First-principles data

* manganese selenide (P63/mmc, #194), pressure: 4 GPa: revPBE (remark: not the ground state; doubtful: it relaxed to a cell whose proportions differ from the given one's by over 8%; without LO-TO splitting) highest-frequency Γ mode without LO–TO splitting 232 cm⁻¹
* rhombohedral trinickel diselenide, (0001)-plane biaxial strain: -1%: LDA volume 14 Å³ per atom; vs expt.: unstrained Ni3Se2 (R32): volume = 15.22 Å³/atom (diffraction)
* Sc3W3Bi2 (Amm2), at 2 GPa: LDA volume 19 Å³ per atom
* MnFeCo6 (P4/mmm), -0.8% biaxial strain in the (110) plane: PBE (remark: doubtful) mean density of states in a window of roughly ±0.2 eV centred on EF 1.228 states/eV per atom, electron spin polarization in an energy window around EF -40.14 %, largest single-site spin moment (m_max) 2.504 μ_B
* Cd3In (Immm, #71), uniaxial [100] strain of -1.6%: PET-MAD-S 1.6 (machine-learned potential) total energy per atom referenced to zero strain 1.580 meV per atom, uniaxial tensile stress (negative in compression) -1.419 GPa
* Ga2Pb (P-3m1, #164): PBEsol mean density of states in a window of roughly ±0.2 eV centred on EF 0.390 states/eV per atom, ⟨vF⟩ 13.09 10⁵ m/s
* LaIr2 (Fd-3m), -4.5% biaxial strain in the (001) plane: PET-OMAD-S (machine-learned potential) total energy per atom referenced to zero strain 55.68 meV per atom, mean in-plane stress σ∥ (positive = tensile) -12.00 GPa
* KBe2BO3F2 (R32, #155), C2 before optimization: PBEsol volume 12 Å³ per atom; vs expt.: volume = 11.78 Å³/atom (diffraction)
* TaNbC2 (P4/mmm), +2% biaxial strain in the (110) plane: revPBE mean density of states in a window of roughly ±0.2 eV centred on EF 0.345 states/eV per atom, ⟨vF⟩ 8.412 10⁵ m/s
* PbMgSeTe (R3m, #160): PET-MAD-S 1.6 (machine-learned potential) lowest optical phonon frequency at Γ (imaginary shown as negative) 57.82 cm⁻¹
* In5AlP6 (Pm): LDA effective mass of electrons 0.05 m0
* cubic barium stannate (Pm-3m, #221): rigid-ion Morse (force field) volume 14 Å³ per atom; vs expt.: volume = 13.87 Å³/atom (diffraction)